{"compound": "WC-type niobium mononitride", "method": "PET-OMAD-S (machine-learned potential)", "bulk modulus K [GPa]": 296, "expt.": "NbN (hexagonal epsilon, P63/mmc): bulk modulus = 373 GPa (ceramic, 300 K, ultrasonic measurements)"}
{"compound": "HfZrTi2O8", "space_group": "Pm", "system": "+1.6% biaxial strain in the (001) plane", "method": "DFT (PBE)", "directionally averaged hole effective mass (harmonic mean) [m0]": 2.551, "energy relative to the unstrained structure [meV per atom]": 2.663, "mean in-plane stress σ∥ (positive = tensile) [GPa]": 1.474}